Computed values

According to r²SCAN+rVV10, MgZn2SnPN5 [P21] has an energy of formation of -0.6 eV/atom. At the r2SCAN meta-GGA level, monoclinic BaSr(O2)2 [C2/m] shows an energy of formation of -2.1 eV/atom. According to r²SCAN+rVV10, Sc2O2Te [I4/mmm] has a density of 5.16 g/cm³, an energy above competing phases of 32 meV/atom and a cohesive energy of 6.38 eV/atom. According to r²SCAN+rVV10, rock-salt ScS [Fm-3m] has a states at Fermi level of 0.503 per eV per atom. At the r²SCAN+rVV10 level, the tetragonal Li2MgSnSe4(101) surface [I-42m] shows a surface energy of 0.6 J/m2. At the r2SCAN meta-GGA level, tetragonal CaHf4O9 [I-4] shows a shear modulus of 93 GPa and a Young's modulus of 242 GPa. At the r2SCAN meta-GGA level, MgScZrTi2N5 [R3m] shows a shear modulus of 163 GPa and a Young's modulus of 395 GPa. According to r2SCAN meta-GGA, Ni2In-type Zr2Al has a volume of 21 Å³/atom. At the r2SCAN meta-GGA level, the monoclinic Zn19Hf20N40(111) surface [Cm] (remark: may be polar) shows a surface energy of 1.7 J/m2. At the r²SCANh level, monoclinic V3Ni10Si [C2/m] shows a volume of 11 Å³/atom. According to r²SCAN+U, rhombohedral MgNiMn2O6 [R-3] has a net moment of 0.4 μB/atom. According to r2SCAN meta-GGA, interstitial O in Zr2Pb [Pnma] (remark: in a cell of 24 atoms) has a binding energy of one added O atom of 4.85 eV and a volume that one added O atom takes up of 5.9 Å³. According to G0W0 with spin-orbit coupling, FeSiAsP [Pnma] has a calculated band gap of 0.6 eV. According to r²SCAN+U+rVV10, monoclinic Mn3O2(TeO3)2 [C2/m] (remark: the magnetic order is undecided) has a net moment of 0.4 μB/atom. According to r²SCAN+rVV10, tetragonal CsSc2Ge2 [I4/mmm] has an energy of formation of -0.4 eV/atom. According to HSE06 hybrid DFT, K3TaO4 [Pnma] has a calculated band gap of 5.7 eV. According to r2SCAN meta-GGA, rhombohedral NiHg3Pb [R-3m] has a shear modulus of 20 GPa and a Young's modulus of 54 GPa. According to r²SCANh, cubic mercury indium selenide [Fd-3m] has a volume of 27 Å³/atom. In the lab, HgIn2Se4 (I-4) shows a volume of 28.00 Å³/atom (diffraction). At the r2SCAN meta-GGA level, trigonal CoGeTeO6 [P312] shows a density of 6.12 g/cm³, an energy above competing phases of 48 meV/atom and a cohesive energy of 4.43 eV/atom. According to r²SCAN+rVV10, hexagonal Ca3C18F2 [P-62m] has a mean surface energy of the equilibrium shape of 0.70 J/m², a flatness of the equilibrium shape of 5, an elongation of the equilibrium shape of 1 and a formation energy of a 5 nm particle of -0.461 eV per atom. According to r²SCAN+rVV10, monoclinic PaCu2As2 [C2/m] has a volume of 19 Å³/atom. According to r²SCAN+rVV10, trigonal SbSe2 [P-3m1] has a density of 5.83 g/cm³, a cohesive energy of 2.92 eV/atom and a states at Fermi level of 0.523 per eV per atom. At the r2SCAN meta-GGA level, hexagonal CsCo6Ge8 [P6/mmm] shows a net moment of 0.0 μB/atom. At the r2SCAN meta-GGA level, orthorhombic Zr4BC [Imma] shows a net moment of 0.0 μB/atom. At the B3LYP level, trigonal AgAu18Al17S36 [P-3m1] shows a calculated band gap of 1.3 eV. At the r2SCAN meta-GGA level, the (0001) surface of Ga2Ti5O3 [R3m] shows a surface energy of 0.2 J/m2. At the HSE06 hybrid DFT level, LiTa(BO3)2 [R-3] shows a calculated least direct gap of 5.85 eV, a density of 5.07 g/cm³ and an energy above competing phases of 70 meV/atom. According to r2SCAN meta-GGA, cubic ZrNi4In [F-43m] has a shear modulus of 74 GPa and a Young's modulus of 196 GPa. According to r2SCAN meta-GGA, orthorhombic ScNiCu2 [Pmmn] has a shear modulus of 50 GPa and a Young's modulus of 134 GPa. At the r²SCAN+rVV10 level, hexagonal TlBi2 [P6/mmm] shows a volume of 31 Å³/atom. At the r2SCAN meta-GGA level, hexagonal Re7CN2 [P-6m2] shows a shear modulus of 236 GPa and a Young's modulus of 597 GPa. According to r2SCAN meta-GGA, MgRuP [Pnma] has a volume of 15 Å³/atom.